Computed values

| Formula | Space group | System | experiment | Functional | Remark | Highest-frequency Γ mode without LO–TO splitting [cm-1] |
|---|---|---|---|---|---|---|
| SrGaScS4 | P4/nbm | on the lattice of SrGaAlS4 | - | PBEsol | without LO-TO splitting | 425 |
| Bi₂Ni | C2/m | - | - | rev-vdW-DF2 | without LO-TO splitting | 201 |
| ordered Hg₀.₅Zn₀.₅Te | P4̄m2 | - | - | WC | without LO-TO splitting | 184 |
| ordered Cd₀.₈Zn₀.₂S | R3m | - | - | SevenNet-l3i5+D3(BJ) (machine-learned potential) | without LO-TO splitting | 315 |
| ordered Ga₀.₅Al₀.₅As | P3m1 | +0.5% (0001) biaxial strain | - | r2SCAN | without LO-TO splitting | 358 |
| wurtzite InP | P6₃mc | - | InP (zinc blende (B3), F-43m): highest zone-centre phonon = 306.9 cm⁻¹ (confocal micro-Raman) | PBEsol | without LO-TO splitting | 329 |
| PbTe | P6₃/mmc | -2.4% (112̄0) biaxial strain | unstrained PbTe (Fm-3m): highest zone-centre phonon = 31.69 cm⁻¹ (300 K, zone-centre TO phonon) | rev-vdW-DF2 | without LO-TO splitting | 106 |
| C₄Si₃Ti | Pmm2 | - | - | PBEsol | without LO-TO splitting | 825 |
| LaPdPb2Si | I4mm | on the lattice of LaPdGe2Si | - | r2SCAN | without LO-TO splitting | 496 |
| Be₂CuGaSe₄ | I4̄2m | - | - | PBEsol | without LO-TO splitting | 511 |
| tetra-auricupride (AuCu) | - | -0.8% uniaxial deformation along [001] | - | PBEsol | without LO-TO splitting | 204 |
| Pb₂SSe₂Zn | Imm2 | - | - | MACE-MPA-0 (machine-learned potential) | without LO-TO splitting | 271 |
| Cd₃SeSn₂Te₄ | R3̄m | - | - | r²SCAN+rVV10 | without LO-TO splitting | 146 |
| In2PbGeTe2 | Cm | +2% biaxial strain in the (001) plane | - | r²SCAN+rVV10 | doubtful: differences from other cells or methods may come from unequal k-meshes, smearings or other settings; without LO-TO splitting | 222 |
| SrZrAs2O8 | C2/m | - | - | r2SCAN | without LO-TO splitting | 948 |
| Co₄NiPd | P2/m | - | - | r2SCAN | without LO-TO splitting | 298 |